stannite-type Cu2HgSnSe4, +1% (001) biaxial strain by GGA-PBEsol => atomic volume 24.4 Å^3/atom; vs observed: unstrained Cu2HgSnSe4 (I-42m): volume 24.25 Å³/atom (diffraction)
Ta4AlPb (I422) by GGA-PBEsol => atomic volume 18.4 Å^3/atom
Pt3O4 (Pm-3n) by SG4 => atomic volume 12.4 Å^3/atom
C34H28N4 (C2/m), pressurized to 3 GPa by HSE06+D3(BJ) => atomic volume 8.3 Å^3/atom; vs observed: C34H28N4 (C2/m) at ambient pressure: volume 10.25 Å³/atom (296 K, diffraction)
ThBi (R-3m) by OFR2 => atomic volume 30.2 Å^3/atom
Zr2Se3Te (C2/m), uniaxial strain ∥ [010]: +0.5% by HSE06+D3 => atomic volume 27.6 Å^3/atom
Cu3In2Sn3 (R-3m) by HSE (remark: doubtful: it relaxed to a cell whose proportions differ from the given one's by over 8%) => atomic volume 20.9 Å^3/atom
Cd2Zn3Se3Te2 (R3m), pressurized to 1.5 GPa by PET-OMAD-S (machine-learned potential) => atomic volume 26.1 Å^3/atom